Benchmark for BaCa(CO3)2 (P21/m)

Bulk modulus: measured: 57 GPa (barytocalcite, monoclinic, single crystal, 300 K, high-pressure single-crystal and powder XRD) | calculated: r²SCAN+rVV10 67 GPa; DFT-r2SCAN 63 GPa